Simulation summary

DFT-PBEsol run on ScGaN2 (space group P3m1, no. 156) finished: volume = 12.9 Å³ per atom
DFT-PBE run on Li2VGaO4 (space group P2/m, no. 10) finished: volume = 9.2 Å³ per atom
PET-OMat-S (machine-learned potential) run on Ni6GaAl (space group P4/mmm, no. 123), +3% biaxial strain in the (001) plane finished: volume = 11.5 Å³ per atom
DFT (LDA) run on YBiTeSe (space group R3m, no. 160) finished: volume = 28.8 Å³ per atom
DFT-PBE run on BaSrNb2O6 (space group P4/mmm, no. 123), +1% biaxial strain in the (100) plane finished: volume = 13.9 Å³ per atom
DFT-PBE run on Sc4AlN5 (space group R-3m), +1% biaxial strain in the (0001) plane finished: volume = 11.1 Å³ per atom
MS2 run on niobium (Nb) (space group Im-3m, no. 229) finished: volume = 18.1 Å³ per atom [observed: volume 18.07 Å³/atom (diffraction)]
DFT-PBEsol run on fluorite-type CoSi2 (space group Fm-3m), -3% biaxial strain in the (001) plane finished: volume = 12.2 Å³ per atom [observed: unstrained CoSi2 (Fm-3m): volume 12.87 Å³/atom (diffraction)]
MACE-MPA-0 (machine-learned potential) run on cubic lanthanum aluminate, -2.4% biaxial strain in the (111) plane finished: volume = 10.7 Å³ per atom [observed: unstrained LaAlO3 (Pm-3m): volume 11.11 Å³/atom (diffraction)]
DFT-PBE run on ZrMoN2 (space group R-3m, no. 166), +1.5% uniaxial strain along [1-100] finished: volume = 11.1 Å³ per atom
DFT-PBEsol run on LaTaP2Cl2 (space group R-3m), at 6 GPa (remark: doubtful: it relaxed to a cell whose proportions differ from the given one's by over 8%) finished: volume = 19.8 Å³ per atom
DFT-PBE run on sillimanite (Al2SiO5) finished: volume = 10.7 Å³ per atom [observed: volume 10.37 Å³/atom (diffraction)]
DFT (LDA) run on SnGeBi2Te5 (space group R3m, no. 160), -1% biaxial strain in the (0001) plane finished: volume = 31.1 Å³ per atom
DFT-PBEsol run on lead chromate (PbCrO4) (space group Pnma, no. 62) finished: volume = 15.1 Å³ per atom [observed: volume 14.40 Å³/atom (diffraction)]
DFT-PBE run on MgCaF4 (space group Cmmm) finished: volume = 13.8 Å³ per atom
PET-OMat-S (machine-learned potential) run on MnNbP2 (space group P-3m1) finished: volume = 14.7 Å³ per atom
DFT-PBE run on L12 MnPt3, at 3 GPa finished: volume = 14.9 Å³ per atom [observed: MnPt3 (Pm-3m) at ambient pressure: volume 14.80 Å³/atom (diffraction)]
DFT (LDA) run on Ni3In2S2 (space group R-3m) finished: volume = 15.1 Å³ per atom
DFT-PBEsol run on H2CdGeO4 (space group Pm, no. 6), -1% biaxial strain in the (001) plane finished: volume = 8.8 Å³ per atom
DFT-PBE run on SnGeSi6 (space group P-42m) finished: volume = 22.5 Å³ per atom
PET-OMat-S (machine-learned potential) run on Cd3S2Se (space group P-3m1, no. 164) finished: volume = 21.8 Å³ per atom
DFT-PBE run on GaAl5As6 (space group Cm, no. 8), +2% uniaxial strain along [100] finished: volume = 23.9 Å³ per atom
GFN1-xTB (tight binding) run on B20 cobalt monosilicide, at 4 GPa finished: volume = 11.3 Å³ per atom
PET-OMAD-S (machine-learned potential) run on SrZn2N2 (space group P-3m1, no. 164) finished: volume = 13.2 Å³ per atom